We ran DFT-PBEsol on GeO2 in Fm-3m (remark: without LO-TO splitting) and found that its highest phonon wavenumber at q = 0 (without LO–TO splitting) is 538 cm-1. In the lab, GeO2 (rutile, P42/mnm) shows a highest zone-centre phonon of 870 cm⁻¹ (B2g Raman).
When Ta2NbRu3 in P4/mmm is calculated with DFT-PBEsol (remark: without LO-TO splitting), the highest phonon wavenumber at q = 0 (without LO–TO splitting) is 202 cm-1.
We ran DFT-PBEsol on titanium orthosilicate in I4̄m2 (+2.4% strain applied along the [110] axis) (remark: without LO-TO splitting) and found that its highest phonon wavenumber at q = 0 (without LO–TO splitting) is 782 cm-1.
We ran PET-OMAD-S (machine-learned potential) on GaLiGe in F4̄3m (remark: without LO-TO splitting) and found that its highest phonon wavenumber at q = 0 (without LO–TO splitting) is 312 cm-1.
We ran DFT-PBEsol on AlCoRhTi in P4mm (remark: without LO-TO splitting) and found that its highest phonon wavenumber at q = 0 (without LO–TO splitting) is 399 cm-1.
We ran DFT-PBEsol on Al₂Ni in P3̄m1 (remark: without LO-TO splitting) and found that its highest phonon wavenumber at q = 0 (without LO–TO splitting) is 361 cm-1.
When Mo₂NbTi in P2/m is calculated with MACE-MPA-0 (machine-learned potential) (remark: without LO-TO splitting), the highest phonon wavenumber at q = 0 (without LO–TO splitting) is 259 cm-1.
When β-brass (ZnCu) in Pm3̄m is calculated with PET-OMat-S (machine-learned potential) (remark: without LO-TO splitting), the highest phonon wavenumber at q = 0 (without LO–TO splitting) is 195 cm-1.
We ran DFT-PBEsol on rhombohedral Al4C3 in R-3m (at 10 GPa) (remark: without LO-TO splitting) and found that its highest phonon wavenumber at q = 0 (without LO–TO splitting) is 913 cm-1. Experiment gives Al4C3 (R-3m) at ambient pressure a highest zone-centre phonon of 864.4 cm⁻¹ (powder, Raman).
When In₂CuAu in P3̄m1 is calculated with DFT-r2SCAN (remark: without LO-TO splitting), the highest phonon wavenumber at q = 0 (without LO–TO splitting) is 201 cm-1.
When Heusler TiCu2In in Fm-3m is calculated with DFT-PBEsol (remark: without LO-TO splitting), the highest phonon wavenumber at q = 0 (without LO–TO splitting) is 218 cm-1.
We ran optB88-vdW on WC-type zirconium monosulfide in P6̄m2 (remark: without LO-TO splitting) and found that its highest phonon wavenumber at q = 0 (without LO–TO splitting) is 315 cm-1.
When WHfCN in P3m1 is calculated with MACE-MPA-0 (machine-learned potential) (remark: without LO-TO splitting), the highest phonon wavenumber at q = 0 (without LO–TO splitting) is 433 cm-1.
We ran GFN1-xTB (tight binding) on alpha-tin in Fd3̄m (remark: without LO-TO splitting) and found that its highest phonon wavenumber at q = 0 (without LO–TO splitting) is 214 cm-1. When Sn (diamond cubic (alpha-Sn), Fd-3m) is measured, the highest zone-centre phonon is 198 cm⁻¹ (film, 300 K, Raman spectroscopy).
When BAl2P2As in I-4m2 is calculated with DFT-PBEsol (remark: without LO-TO splitting), the highest phonon wavenumber at q = 0 (without LO–TO splitting) is 629 cm-1.
When pyrite FeS2 in Pa-3 is calculated with DFT-PBEsol (remark: without LO-TO splitting), the highest phonon wavenumber at q = 0 (without LO–TO splitting) is 442 cm-1. When FeS2 (Pa-3) is measured, the highest zone-centre phonon is 430 cm⁻¹ (pyrite, cubic, single crystal, 300 K, micro-Raman).
We ran DFT-PBEsol on Al₂PN in P4̄m2 (remark: without LO-TO splitting) and found that its highest phonon wavenumber at q = 0 (without LO–TO splitting) is 531 cm-1.
When RuNbSb in F4̄3m (at the lattice parameters of NbFeSb) is calculated with DFT (LDA) (remark: without LO-TO splitting), the highest phonon wavenumber at q = 0 (without LO–TO splitting) is 297 cm-1.
We ran DFT-PBEsol on rock-salt BaS in Fm-3m (-0.8% biaxial strain in the (110) plane) (remark: without LO-TO splitting) and found that its highest phonon wavenumber at q = 0 (without LO–TO splitting) is 158 cm-1. Experimentally, unstrained BaS (Fm-3m) has a highest zone-centre phonon of 150 cm⁻¹ (infrared reflection TO mode).
When Ni3Ti2S2 in R-3m is calculated with DFT-PBEsol (remark: without LO-TO splitting), the highest phonon wavenumber at q = 0 (without LO–TO splitting) is 392 cm-1.
When B₂PSb in R3m (ε_biax = +3% in the (0001) plane) is calculated with rev-vdW-DF2 (remark: without LO-TO splitting), the highest phonon wavenumber at q = 0 (without LO–TO splitting) is 728 cm-1.
We ran DFT-PBEsol on palladium silicide in Fm3̄m (remark: without LO-TO splitting) and found that its highest phonon wavenumber at q = 0 (without LO–TO splitting) is 325 cm-1.
When hafnium silicon selenide in P4/nmm is calculated with DFT-PBEsol (remark: without LO-TO splitting), the highest phonon wavenumber at q = 0 (without LO–TO splitting) is 335 cm-1.
We ran DFT-PBEsol on cesium iodide in Fm3̄m (remark: without LO-TO splitting) and found that its highest phonon wavenumber at q = 0 (without LO–TO splitting) is 62 cm-1. In the lab, CsI (Pm-3m) shows a highest zone-centre phonon of 63.7 cm⁻¹ (give or take 1.7).
When zincblende cadmium sulfide in F4̄3m (ε_biax = +3% in the (001) plane) is calculated with DFT-PBEsol (remark: without LO-TO splitting), the highest phonon wavenumber at q = 0 (without LO–TO splitting) is 233 cm-1. Experiment gives CdS (F-43m) a highest zone-centre phonon of 246 cm⁻¹ (film, 4.1 nm, 100 K, in situ resonant Raman).
We ran DFT-PBEsol on ZnKP in P6₃/mmc (remark: without LO-TO splitting) and found that its highest phonon wavenumber at q = 0 (without LO–TO splitting) is 327 cm-1.
When TiHfN₂ in R3m is calculated with DFT-PBEsol (remark: without LO-TO splitting), the highest phonon wavenumber at q = 0 (without LO–TO splitting) is 553 cm-1.
When InScLuN₃ in I4mm is calculated with DFT-PBEsol (remark: without LO-TO splitting), the highest phonon wavenumber at q = 0 (without LO–TO splitting) is 574 cm-1.
When titanium diselenide in I4₁/amd is calculated with DFT-PBEsol (remark: without LO-TO splitting), the highest phonon wavenumber at q = 0 (without LO–TO splitting) is 235 cm-1.
When zincblende gallium phosphide is calculated with DFT-PBEsol (remark: without LO-TO splitting), the highest phonon wavenumber at q = 0 (without LO–TO splitting) is 357 cm-1. As measured, GaP (F-43m) has a highest zone-centre phonon of 367.3 cm⁻¹ (zinc blende, 300 K, Raman scattering).
When ScRbS₂ in R3̄m is calculated with PET-OMAD-S (machine-learned potential) (remark: without LO-TO splitting), the highest phonon wavenumber at q = 0 (without LO–TO splitting) is 329 cm-1.
We ran PET-OMAD-S (machine-learned potential) on calcium cyanamide in R3̄m (remark: without LO-TO splitting) and found that its highest phonon wavenumber at q = 0 (without LO–TO splitting) is 2044 cm-1. Experimentally, it has a highest zone-centre phonon of 2031 cm⁻¹ (powder, IR absorption).